ZrSSe (space group P-6m2), neutral Se vacancy, 24-atom cell, from the pure elements
functional: PBE+D3(BJ)
E<sub>f</sub>: 2.1 eV

orthorhombic ordered Sc<sub>0.25</sub>In<sub>0.5</sub>Al<sub>0.25</sub>N (space group Pmmm, no. 47)
functional: DFT (PBE)
remark: doubtful: the cell and its end members may not have kept one structure
mixing energy relative to Sc<sub>3</sub>AlN<sub>4</sub> and In<sub>3</sub>AlN<sub>4</sub> in the Pmmm structure: 50.53 meV/atom

In2PAs (space group R3m)
functional: hybrid DFT (HSE06)
calculated smallest valence-to-conduction band gap at the same k-point: 0.596 eV

(001) rock salt NaCl surface (space group Fm-3m, no. 225), 5.6 Å thick film
functional: PBE0@PBE
calculated smallest valence-to-conduction band gap at the same k-point: 7.155 eV
expt.: bulk NaCl (Fm-3m): optical gap = 7.9 eV (lowest absorption peak)

TaNbN2 (space group P-6m2), (11-20) surface, 4.4 Å film
functional: PET-OMat-S (machine-learned potential)
surface energy per unit area: 2.6 J/m2

(010) monoclinic In<sub>6</sub>As<sub>5</sub>Sb surface (space group Cm, no. 8), 6.5 Å thick film
functional: RPBE+D3
remark: doubtful: it includes the strain energy of another functional's geometry
surface energy per unit area: 0.6 J/m2

Ga3AlAs4 (space group P3m1), neutral As vacancy (site 1 of 4), 32-atom cell
functional: DFT (PBEsol)
remark: doubtful: the moment doesn't fit the electron count, so bands are partly filled on this k-mesh
net μ<sub>spin</sub> per cell: 0.667 μB
maximum atom-resolved spin moment: 0.039 μB

berndtite (stannic sulfide) (space group P-3m1, no. 164), isolated sheet, 1-layer
functional: DFT (LDA)
IP: 6.9 eV
expt.: SnS2 (P-3m1): ionisation energy = 6.54 eV

orthorhombic Ni<sub>2</sub>LaNaO<sub>4</sub> (space group Amm2, no. 38)
functional: DFT (PBE)
mean density of states in a window of roughly ±0.2 eV centred on E<sub>F</sub>: 0.351 states/eV per atom
spin polarisation in the vicinity of the Fermi level: -31.47 %
maximum atom-resolved spin moment: 0.397 μB

GaP (gallium monophosphide), slab model of the (110) surface, slab thickness of about 10 Å
functional: DFT (PBEsol)
lattice parameter along the a axis: 3.846 angstrom
b-axis lattice constant: 5.439 angstrom
average nearest-neighbor distance: 2.336 angstrom
geometric thickness (center to center of the outermost atoms): 8.099 angstrom

monoclinic ordered InSe<sub>0.5</sub>S<sub>0.5</sub> (space group Cm, no. 8), isolated sheet, 3L
functional: DFT (LDA)
calculated VBM–CBM gap: 1.5 eV

(11-20) hexagonal BiPd<sub>2</sub>Sb surface (space group P-6m2, no. 187), 8.4 Å thick film
functional: DFT (PBE)
surface energy per unit area: 0.7 J/m2